DFT results

## rutile tin dioxide (space group P42/mnm, #136), [110] axis strained by +1.6%, remaining dimensions unchanged
HISS results
calculated smallest direct gap: 4.207 eV
elastic strain energy: 4.198 meV/atom
stress along the uniaxial loading direction (positive for tension): 6.996 GPa
measured: unstrained SnO2 (P42/mnm): band gap 3.6 eV (bulk)

## CaOCl (space group C2/m, #12)
HSE06+D3(BJ) results
calculated band gap E_g: 5.2 eV

## ordered RbBr0.75I0.25 (space group Cmmm, #65)
PET-MAD-S 1.6 (machine-learned potential) results
Hill shear modulus: 6.96 GPa
Young's modulus (Voigt–Reuss–Hill average): 17.45 GPa
Poisson's ratio (Voigt–Reuss–Hill average): 0.254
polycrystalline longitudinal sound velocity: 2.511 km s⁻¹
polycrystalline transverse sound velocity: 1.442 km s⁻¹
Θ_D (elastic): 135.1 K

## LaZnAl (space group P4/nmm, #129)
PBEsol results
DOS near E_F (about ±0.2 eV): 0.848 states/eV per atom
directionally averaged bare plasma frequency: 3.508 eV
bare in-plane plasma frequency ω_p,ab: 3.926 eV
ħω_p,c: 2.468 eV
direction-averaged ρλ: 15.73 10⁻¹⁶ Ω m²
product of resistivity and electron mean free path in the ab plane: 13.13 10⁻¹⁶ Ω m²

## Sc3Zn2Ga (space group P4/mmm, #123)
vdW-DF2 results
remark: doubtful: it includes the strain energy of another functional's geometry
formation enthalpy: -0.4 eV atom⁻¹

## LaCuO3 (space group R-3c, #167), uniaxial strain ε = +1.2% along [0001]
mBEEF results
cell volume per atom: 12 A^3/atom
measured: unstrained LaCuO3 (R-3c): volume 11.54 Å³/atom (diffraction)

## AlB2N3 (space group Cm, #8), biaxially strained by -1% in the (001) plane
AK13 results
calculated smallest direct gap: 4.201 eV

## c-zirconium(IV) nitride, biaxially strained by +1% in the (001) plane
HSE06 results
remark: without LO-TO splitting
highest phonon wavenumber at q = 0 (without LO–TO splitting): 684 cm⁻¹

## Li2CaI4 (space group C2/m, #12)
LC-ωPBE results
calculated smallest direct gap: 9.943 eV
Hill shear modulus: 6.23 GPa
Young's modulus (Voigt–Reuss–Hill average): 16.03 GPa
Poisson's ratio (Voigt–Reuss–Hill average): 0.286
polycrystalline longitudinal sound velocity: 2.385 km s⁻¹
polycrystalline transverse sound velocity: 1.305 km s⁻¹

## ordered KCuSe0.5S0.5 (space group C2/m, #12)
PBEsol results
effective mass of electrons: 0.09 m0

## TaSi (space group Pnma, #62), uniaxial strain ε = +0.5% along [001]
r2SCAN results
maximum first-shell Ta–neighbour separation r_max: 2.691 angstrom
mean transverse strain ε_trans: -0.159 %

## RbRuF6 (rubidium hexafluororuthenate(V)) (space group R-3m, #166)
r2SCAN results
remark: without LO-TO splitting
highest phonon wavenumber at q = 0 (without LO–TO splitting): 654 cm⁻¹

## YAuIn5 (space group P4/mmm)
LDA results
cell volume per atom: 23 A^3/atom

## ordered Ca2Ta0.5Nb0.5As3 (space group C2, #5)
LDA results
remark: doubtful: it includes the strain energy of another functional's geometry
formation enthalpy: -0.7 eV atom⁻¹

## N (space group Immm), at 3 GPa
r2SCAN+D4 results
cell volume per atom: 15 A^3/atom

## AuPbBi (space group F-43m, #216)
SCAN+rVV10 results
remark: doubtful
DOS near E_F (about ±0.4 eV): 0.331 states/eV per atom